First-principles data

1. cubic ScRh$_{3}$ in Pm$\bar{3}$m: MACE-MPA-0 (a learned potential that was trained on PBE), at its own relaxed structure and not DFT's mean atomic volume 15 A^3/atom; vs expt.: volume = 14.93 Å³/atom (diffraction)
2. chalcopyrite-type ZnGeP$_{2}$, on the r2SCAN structure: AFQMC (remark: in a supercell of 8 atoms, carried to the infinite crystal by the RPA) mean atomic volume 20 A^3/atom; vs expt.: volume = 20.05 Å³/atom (diffraction)
3. δ-TaN in Fm-3m: r2SCANh mean atomic volume 11 A^3/atom; vs expt.: TaN (P6/mmm): volume = 11.31 Å³/atom (diffraction)
4. rock salt ThN in Fm$\bar{3}$m: revPBE mean atomic volume 17 A^3/atom; vs expt.: volume = 17.01 Å³/atom (diffraction)
5. hambergite (Be$_{2}$(BO$_{3}$)(OH)): LDA mean atomic volume 8 A^3/atom; vs expt.: volume = 8.25 Å³/atom (diffraction)
6. half-Heusler HfCoSb: HSEsol mean atomic volume 18 A^3/atom
7. chromite (FeCr$_{2}$O$_{4}$): revPBE mean atomic volume 11 A^3/atom; vs expt.: volume = 10.50 Å³/atom (diffraction)
8. triclinic Fe$_{2}$B$_{2}$O$_{5}$ in P$\bar{1}$: r2SCAN+U mean atomic volume 10 A^3/atom
9. orthorhombic LiMgPO$_{4}$ in Pnma: r2SCAN+D4 mean atomic volume 10 A^3/atom; vs expt.: volume = 10.05 Å³/atom (diffraction)
10. CsH2PO4 in P21/m: optB86b-vdW mean atomic volume 14 A^3/atom; vs expt.: volume = 14.67 Å³/atom (diffraction)
11. Ba4Au3Ge20 in Pm-3n: LDA mean atomic volume 22 A^3/atom; vs expt.: volume = 23.32 Å³/atom (diffraction)
12. BaH2 in Pnma: HSE06 mean atomic volume 18 A^3/atom; vs expt.: volume = 18.54 Å³/atom (diffraction)
13. hexagonal BaMnO$_{3}$ in P6$_{3}$mc: HSE06+D3 mean atomic volume 13 A^3/atom; vs expt.: BaMnO3 (P63/mmc): volume = 13.03 Å³/atom (diffraction)
14. hexagonal Zn$_{2}$Mo$_{3}$O$_{8}$ in P6$_{3}$mc: PBE mean atomic volume 11 A^3/atom; vs expt.: volume = 10.94 Å³/atom (diffraction)
15. fluorite-type SrCl$_{2}$ in Fm$\bar{3}$m: PBEsol, at 300 K with vibrations, on the crystal relaxed again in that mean atomic volume 28 A^3/atom; vs expt.: volume = 28.23 Å³/atom (diffraction)
16. cubic Sr(NO$_{3}$)$_{2}$ in Pa$\bar{3}$: vdW-DF2 mean atomic volume 14 A^3/atom; vs expt.: volume = 13.09 Å³/atom (diffraction)
17. tetragonal BaLa$_{2}$ZnO$_{5}$ in I4/mcm: RPBE mean atomic volume 16 A^3/atom; vs expt.: volume = 15.38 Å³/atom (diffraction)
18. tetragonal SrO$_{2}$ in I4/mmm: revTPSS mean atomic volume 14 A^3/atom; vs expt.: volume = 13.76 Å³/atom (diffraction)
19. trigonal CaMg$_{2}$Bi$_{2}$ in P$\bar{3}$m1: PBEsol mean atomic volume 29 A^3/atom; vs expt.: volume = 29.76 Å³/atom (diffraction)
20. CrB-type ZrPt: PBE0 mean atomic volume 19 A^3/atom; vs expt.: ZrPt (Pm-3m): volume = 18.13 Å³/atom (diffraction)
21. TaV$_{2}$ Laves phase in Fd$\bar{3}$m: optB86b-vdW mean atomic volume 15 A^3/atom; vs expt.: volume = 15.29 Å³/atom (diffraction)
22. L21 Ni$_{2}$MnGa: optB88-vdW mean atomic volume 12 A^3/atom
23. orthorhombic BaBr$_{2}$ in Pnma: r2SCANh mean atomic volume 35 A^3/atom; vs expt.: volume = 33.90 Å³/atom (diffraction)
24. YAuGe in P63mc: BLYP mean atomic volume 23 A^3/atom; vs expt.: volume = 20.52 Å³/atom (diffraction)